Computed values

Experimentally, LiTaO3 (R3c) has a band gap of 4.53 eV (powder, diffuse reflectance).
Q: What does HSE06@PBE give for rhombohedral lithium tantalum oxide LiTaO<sub>3</sub> [R-3c, rhombohedral]?
A: The calculated energy gap is 5.17 eV.

Task: estimate the DFT-r2SCAN result for triclinic Li<sub>4</sub>TeSeO<sub>6</sub> [P1, triclinic] (2 + 2 superlattice).
Answer: calculated energy gap 3.57 eV

Task: estimate the DFT-PBE result for orthorhombic TaNbCN [Pmm2, orthorhombic] (4 + 4 superlattice).
Answer: calculated energy gap 0.00 eV

Q: What does DFT-PBEsol give for monoclinic Co<sub>2</sub>Sb<sub>2</sub>PS [Pm, monoclinic]?
A: The calculated energy gap is 0.00 eV.